DFT results

Ag15AlSn7TcSe8S16 in P1 by r²SCAN+rVV10 => formation energy -0.29 eV/atom
Zn3Tl2F8 in C2/m, no. 12 by r2SCAN meta-GGA => density 5.94 g/cm³, energy above competing phases 32 meV/atom, cohesive energy 3.57 eV/atom
InZn2LiTe4 in Pmn21, no. 31, sodium atom occupying a zinc lattice site by r²SCAN, against HSE06's band edges => defect's acceptor level, above the valence-band top 0.23 eV, defect's deepest level, from the nearer band edge 0.23 eV
Pd2TlH in I-4m2 by r²SCAN+rVV10 => formation energy -0.12 eV/atom
dysprosium oxychloride in P4/nmm, no. 129 by r²SCAN+rVV10 (remark: 4f moments left out) => net magnetic moment 0.00 μB/atom; vs expt.: saturation moment per atom 3.067 μB (tetragonal PbFCl-type, single crystal, in a saturating field, along a, 2 K, magnetometry)
GeO5S in C2/c, no. 15 by r2SCAN meta-GGA => calculated band gap 4.29 eV
CaHfS3 in Pnma, (101) surface, slab: large by the study of adsorption in HSE06+D4 (starting from r²SCAN+rVV10's structures) => adsorption energy of CO by HSE06+D4 -0.66 eV
Ti3La4O12 in P21/c, no. 14 by r²SCANh => formation energy -3.64 eV/atom
Au3PdMo7V in P42mc, no. 105 by r2SCAN meta-GGA => volume 15.7 Å³/atom
Bi2Ge2S5 in P-3m1 by r²SCAN+rVV10 => formation energy -0.30 eV/atom
Hf15PdO32 in P1, no. 1 by r2SCAN meta-GGA => formation energy -3.57 eV/atom
Cu3Pt6Co18Si in P-3m1, no. 164 by r2SCAN meta-GGA => formation energy -0.10 eV/atom
CuAu2Hg2 in Cmmm, (010) surface by r2SCAN meta-GGA => surface energy 0.53 J/m2
AgBa2Br3 in P21/m, no. 11 by r²SCAN+rVV10 => shear modulus 10 GPa, Young's modulus 28 GPa
ordered In1.5Ga0.5O3 in Pna21, no. 33 by HSE06 hybrid DFT => calculated least direct gap 2.93 eV, calculated band gap with spin-orbit coupling 2.92 eV, density 6.66 g/cm³, energy above competing phases 40 meV/atom
SnSrAs2 in Fdd2, no. 43 by r²SCANh => calculated least direct gap 1.50 eV, density 4.95 g/cm³, energy above competing phases 45 meV/atom
Nb3CaO6 in Immm, no. 71 by HSE06 hybrid DFT => calculated least direct gap 0.49 eV
ZnNiAs (111) surface in P4/nmm, no. 129, spin-paired calculation by r2SCAN meta-GGA => surface energy 0.87 J/m2
Ba3Si2O5Br4 in P4212, no. 90 by r2SCAN meta-GGA => formation energy -2.86 eV/atom
Y7Cu16O32B in P1, no. 1 by HSE06 hybrid DFT => calculated band gap 1.82 eV
MnSmSb2 in P4/nmm, no. 129 by r2SCAN meta-GGA => bulk modulus 67 GPa
Fe10Si6B in P-31m, no. 162 by r2SCAN meta-GGA => largest atomic moment 1.96 μB, magnetisation 1.09 T, size of the spin polarisation at Fermi level 39 %, lead of parallel spins over the best other order 62 meV per magnetic atom
aluminum titanate in Amm2, no. 38 by r2SCAN meta-GGA => density 3.70 g/cm³, energy above competing phases 38 meV/atom, cohesive energy 6.54 eV/atom; vs expt.: Al2TiO5 (Cmcm): density 3.73 g/cm³ (theoretical (X-ray) density)
HgLi2SiC2 in I-42d, no. 122 by r2SCAN meta-GGA => electronic permittivity by r2SCAN 10.31
CoNi2Ga3 in P-3m1, no spin by r2SCAN meta-GGA => density 9.04 g/cm³, cohesive energy 4.03 eV/atom, states at Fermi level 0.743 per eV per atom
NiCeGe3 in I4mm, no. 107 by DFT-LDA => largest atomic moment 0.56 μB, magnetisation 0.08 T, size of the spin polarisation at Fermi level 80 %, lead of parallel spins over the best other order 5 meV per magnetic atom
Ag6Mn5PoF36 in P1 by r²SCAN+U => shear modulus 8 GPa, Young's modulus 22 GPa
Ag2Ba2O5 (111) surface in Pbam, no. 55 by r2SCAN meta-GGA => work function 5.43 eV
Ga3Ni4Sb (110) surface in Im-3m, no. 229 by RPBE (remark: relaxed again to a volume 9% larger than its try's) => adsorption energy of H by RPBE 0.03 eV
Bi3Nd2Ba2 in R-3m, no. 166 by r²SCAN+rVV10 => density 6.63 g/cm³, energy above competing phases 131 meV/atom, states at Fermi level 0.09 per eV per atom
Ba2PN3 in Cmcm, no. 63 by HSE06 hybrid DFT => calculated least direct gap 2.67 eV, calculated band gap with spin-orbit coupling 2.61 eV
LiSbSe2 (100) surface in Fd-3m, no. 227 by r²SCAN+rVV10 => ionization energy 4.73 eV